Zr2Ag (I4/mmm): theory against experiment

Lattice constant c. Calculations give 12.33 Å with BLYP, 12.05 Å with HSE06 hybrid DFT, 12.11 Å with DFT (PBE), 12.02 Å with r2SCAN meta-GGA, 11.98 Å with AM05, 11.87 Å with MS2, 11.88 Å with DFT-LDA, 11.86 Å with SCAN, 12.09 Å with optB88-vdW, 12.02 Å with r2SCAN+D4, 12.01 Å with vdW-DF3-opt2, 11.92 Å with DFT (PBEsol), 12.03 Å with PBE0 and 12.02 Å with optB86b-vdW. In the lab it is 12.004 Å (MoSi2 type) and 12.004 Å (X-ray powder diffraction).

Volume. Calculations give 19.97 Å³/atom with DFT-LDA, 20.54 Å³/atom with PET-OMAD-S (machine-learned potential), 21.41 Å³/atom with HSE06 hybrid DFT, 20.93 Å³/atom with optB86b-vdW, 20.56 Å³/atom with DFT (PBEsol), 21.48 Å³/atom with DFT (PBE), 21.3 Å³/atom with r2SCAN meta-GGA, 20.65 Å³/atom with vdW-DF-cx, 21.49 Å³/atom with MACE-MPA-0 (machine-learned potential), 20.91 Å³/atom with vdW-DF3-opt2, 21.8 Å³/atom with rVV10, 21.51 Å³/atom with PET-OMat-S (machine-learned potential), 21.42 Å³/atom with PBE0 and 21.33 Å³/atom with r2SCANh. Measurements give 21.08 Å³/atom (diffraction).

Lattice constant a. Calculations give 3.218 Å with vdW-DF-cx, 3.271 Å with SCAN, 3.26 Å with DFT (PBE), 3.256 Å with HSE06 hybrid DFT, 3.268 Å with PBE0, 3.268 Å with r2SCANh, 3.248 Å with optB88-vdW, 3.303 Å with BLYP, 3.179 Å with DFT-LDA, 3.215 Å with DFT (PBEsol), 3.26 Å with r2SCAN meta-GGA, 3.247 Å with OFR2, 3.232 Å with vdW-DF3-opt2 and 3.301 Å with B3LYP. Measurements give 3.253 Å (C11b).